{"compound": "orthorhombic LiSrIn2Cl5", "space_group": "Cmc2_1", "method": "r2SCAN+rVV10", "average Bader volume of Li [Å3]": 3.7, "average Bader volume of Sr [Å3]": 18.7, "average Bader volume of In [Å3]": 29.2, "average Bader volume of Cl [Å3]": 33.0}
{"compound": "C4H10BaN8O6", "space_group": "P-1", "expt.": "volume 10.22 Å³/atom (153 K, diffraction)", "method": "r2SCAN+rVV10", "V/N [Å3/atom]": 9.8}
{"compound": "hexagonal Sc3FeAl3Ge2", "space_group": "P-62m", "method": "r2SCAN meta-GGA", "heat of formation [eV/atom]": -0.69}
{"compound": "MgZr2TaN4", "space_group": "P2/m", "method": "r2SCAN meta-GGA", "heat of formation [eV/atom]": -1.58}
{"compound": "cubic BaRhIn", "space_group": "P2_13", "method": "r2SCAN meta-GGA", "Rh–In nearest-neighbor distance [Å]": 2.61, "Ba–Rh nearest-neighbor distance [Å]": 3.21}
{"compound": "monoclinic BaLaBS4", "space_group": "P2_1/m", "method": "r2SCAN meta-GGA", "r2SCAN-calculated gap in the absence of spin-orbit effects [eV]": 2.59}
{"compound": "hexagonal Ba2Au2BiSb", "space_group": "P-6m2", "system": "121Sb Mössbauer spectrum", "method": "r2SCAN+rVV10", "isomer shift (IS) at the Sb site relative to InSb [mm/s]": 0.83, "e²qQ for Sb [mm/s]": 12.23, "EFG V_zz (Sb) [×10²¹ V/m²]": -27.9, "η of the EFG at Sb": 0.00}
{"compound": "monoclinic C15H14N2O3", "space_group": "Cc", "method": "r2SCAN+rVV10", "heat of formation [eV/atom]": -0.13}
{"compound": "tetragonal SmAu2Al2", "space_group": "P4/nmm", "method": "r2SCAN meta-GGA", "ε″ (interband, 3 eV)": 9.7, "ε″ (interband, 5 eV)": 8.0}
{"compound": "monoclinic Na2CuRhF8", "space_group": "C2/m", "method": "r2SCAN+U", "Cu–F nearest-neighbor distance [Å]": 1.83, "Rh–F nearest-neighbor distance [Å]": 1.89, "Na–F nearest-neighbor distance [Å]": 2.21}
{"compound": "triclinic CsPuH2Br8", "space_group": "P-1", "method": "r2SCAN+rVV10", "energy above hull (E_hull) [meV atom⁻¹]": 42, "cohesive energy [eV/atom]": 2.84, "ρ [g/cm³]": 4.61, "formation energy E_f calculated with spin–orbit coupling (SOC) [eV/atom]": -1.112}
{"compound": "cubic MnNi4Pt", "space_group": "F-43m", "method": "r2SCAN meta-GGA", "Mn-3d N(E_F) per eV per Mn atom": 0.33, "Ni-3d N(E_F) per eV per Ni atom": 1.06, "Pt-5d N(E_F) per eV per Pt atom": 0.50}
{"compound": "hexagonal CeHBr2", "space_group": "P6_3/mmc", "method": "r2SCAN+rVV10", "heat of formation [eV/atom]": -1.74}
{"compound": "tetragonal Ti2ReB2", "space_group": "P4/mbm", "method": "r2SCAN meta-GGA", "remark": "metallic, and in good metals electrons carry most of the heat", "electronic heat conductivity λ_e at 300 K by the Wiedemann–Franz–Lorenz law [W m⁻¹ K⁻¹]": 64, "Pugh's ratio B/G": 1.29, "longitudinal sound velocity [km s⁻¹]": 7.67, "v_t [km s⁻¹]": 4.73, "Debye velocity [km s⁻¹]": 5.22, "Debye temperature (Θ_D) [K]": 697, "minimum lattice thermal conductivity κ_min [W m⁻¹ K⁻¹]": 1.9}
{"compound": "tetragonal Sr2Rh4SbAs3", "space_group": "P-4m2", "method": "r2SCAN meta-GGA", "J_s [T]": 0.041, "Fermi-level spin polarization [%]": 14}
{"compound": "monoclinic RbNaCN2", "space_group": "P2/c", "method": "r2SCAN meta-GGA", "mean Bader effective charge Q_B of Rb [e]": 0.84, "mean Bader effective charge Q_B of Na [e]": 0.87, "mean Bader effective charge Q_B of C [e]": 1.54, "mean Bader effective charge Q_B of N [e]": -1.62}
{"compound": "Ca2Pd2Au3", "space_group": "C2/m", "method": "r2SCAN meta-GGA", "V/N [Å3/atom]": 20.2}
{"compound": "hexagonal ZrFe6P4", "space_group": "P-6m2", "method": "r2SCAN meta-GGA", "shear modulus G [GPa]": 114, "E [GPa]": 273, "transverse contraction ratio": 0.20, "ρ [g/cm³]": 6.97, "bulk modulus of elasticity [GPa]": 152, "universal anisotropy factor A_U": 0.01}
{"compound": "orthorhombic Ni2Zn", "space_group": "Pnma", "method": "r2SCAN meta-GGA", "N(E_F) [per eV per atom]": 0.53}
{"compound": "hcp Sm", "space_group": "P63/mmc", "method": "r2SCAN meta-GGA", "M_tot (excl. 4f) [μB per formula unit]": 0.00}
{"compound": "orthorhombic CsTl2AgI4", "space_group": "Cmcm", "method": "r2SCAN+rVV10", "calculated E_g^dir (with SOC) [eV]": 2.31}
{"compound": "IrAl2", "space_group": "Pnma", "method": "r2SCAN meta-GGA", "average interband contribution to Im(ε) in the 800–2500 nm range": 11}
{"compound": "orthorhombic LiYSiO4", "space_group": "Pnma", "method": "r2SCAN meta-GGA", "mean Bader effective charge Q_B of Li [e]": 0.91, "mean Bader effective charge Q_B of Y [e]": 2.30, "mean Bader effective charge Q_B of Si [e]": 3.30, "mean Bader effective charge Q_B of O [e]": -1.63}
{"compound": "CaCr6Ge6", "space_group": "Amm2", "method": "r2SCAN meta-GGA", "N(E_F) [per eV per atom]": 0.27}